DFT results

HISS gives the (100) surface of Fe8Pt (space group I4/mmm) (17.1 Å film) a mean density of states in a window of roughly ±0.2 eV centred on E<sub>F</sub> of 0.259 states/eV per atom, a spin polarization near E<sub>F</sub> of -29.44 % and a largest atomic spin magnetic moment of 3.366 μB.
BEEF-vdW predicts that a (100)-oriented LaRhSn<sub>2</sub> surface (space group No. 63) (thickness t = 11.3 Å) has a mean density of states in a window of roughly ±0.2 eV centred on E<sub>F</sub> of 0.749 states/eV per atom.
HISS predicts that a (100)-oriented RhCo<sub>2</sub>Pt surface (space group No. 119) (thickness t = 3.7 Å) has a mean density of states in a window of roughly ±0.2 eV centred on E<sub>F</sub> of 0.263 states/eV per atom, a spin polarization near E<sub>F</sub> of -6.14 % and a largest atomic spin magnetic moment of 2.519 μB.
DFT (PBEsol) gives NaCl-type TmSb a mean density of states in a window of roughly ±0.2 eV centred on E<sub>F</sub> of 5.005 states/eV per atom, a mean carrier speed at the Fermi energy of 0.802 10⁵ m/s, a spin polarization near E<sub>F</sub> of -88.13 % and a largest atomic spin magnetic moment of 1.455 μB.
TASK predicts that a (110)-oriented Zr<sub>2</sub>RuZn surface (space group No. 123) (thickness t = 11.5 Å) has a mean density of states in a window of roughly ±0.2 eV centred on E<sub>F</sub> of 0.482 states/eV per atom.
BLYP predicts that Mn<sub>2</sub>PtPd (space group No. 47) (remark: not the ground state) has a mean density of states in a window of roughly ±0.2 eV centred on E<sub>F</sub> of 0.585 states/eV per atom, a mean carrier speed at the Fermi energy of 4.556 10⁵ m/s, a spin polarization near E<sub>F</sub> of -45.16 % and a largest atomic spin magnetic moment of 3.757 μB. Measurements on Mn2PtPd (L1_0 (CuAu-I type), Pt/Pd disordered, P4/mmm) find an ordered moment of 4.093 μB (for Mn, 296 K, neutron powder diffraction).
rev-vdW-DF2 predicts that a nanosheet of HfZrTiTe<sub>6</sub> (space group No. 8) (thickness of 2 layers) has a mean density of states in a window of roughly ±0.2 eV centred on E<sub>F</sub> of 0.351 states/eV per atom.
DFT (PBEsol) predicts that the (11-20) surface of ZrTiC2 (space group R-3m) (4.8 Å film) (remark: doubtful) has a mean density of states in a window of roughly ±0.2 eV centred on E<sub>F</sub> of 0.522 states/eV per atom.
DFT-LDA predicts that CeRuAsO (space group No. 129) has a mean density of states in a window of roughly ±0.2 eV centred on E<sub>F</sub> of 1.533 states/eV per atom, a spin polarization near E<sub>F</sub> of 63.34 % and a largest atomic spin magnetic moment of 0.543 μB.
DFT (PBEsol) predicts that a slab model of the (101) surface of Ca<sub>3</sub>La<sub>4</sub> (thickness ≈ 11 Å, indexed as {771} in the underlying cubic cell, Sr substituted for the outermost Ca) has a mean density of states in a window of roughly ±0.2 eV centred on E<sub>F</sub> of 1.520 states/eV per atom.
HSE06 hybrid DFT gives a (10-10)-oriented ZrNiAuAl surface (space group No. 164) (thickness t = 3.7 Å) a mean density of states in a window of roughly ±0.2 eV centred on E<sub>F</sub> of 0.448 states/eV per atom.
DFT (PBEsol) gives a (100)-oriented MgZr<sub>2</sub>Sn surface (space group No. 139) (thickness t = 4.3 Å) a mean density of states in a window of roughly ±0.2 eV centred on E<sub>F</sub> of 1.791 states/eV per atom.